{"compound": "sodium beryllium phosphide Na4BeP2", "space_group": "R-3m", "method": "HSE06", "theoretical energy band gap [eV]": 1.70}
{"compound": "antiperovskite Ca3GeN", "method": "r²SCAN", "cell volume per atom [Å³/atom]": 22.0, "lab value": "volume = 21.53 Å³/atom (diffraction)"}
{"compound": "Heusler ScPd2Al", "space_group": "Fm-3m", "method": "r²SCAN", "total magnetic moment per atom [Bohr magnetons per atom]": 0.00}
{"compound": "intermetallic ScNi2Al", "space_group": "Fm-3m", "method": "PBEsol", "thermal pressure coefficient at 300 K (PBEsol) [MPa/K]": 5.34}
{"compound": "antiperovskite La3AlN", "space_group": "Pm-3m", "method": "r²SCAN", "total magnetic moment per atom [Bohr magnetons per atom]": 0.00}
{"compound": "beta-potassium carbonate", "space_group": "C2/c", "method": "a fit to the RPA's screening (on r2SCAN's bands)", "inverse screening length μ [Å⁻¹]": 1.40}
{"compound": "scandium platinum silicide Sc5Pt9Si7", "space_group": "P-6", "system": "(11-21) face", "method": "r²SCAN", "surface energy [J/m^2]": 1.77}
{"compound": "γ-titanium aluminide", "space_group": "P4/mmm", "method": "LDA", "dimensionless spin-fluctuation-mediated repulsion μₛ": 0.44}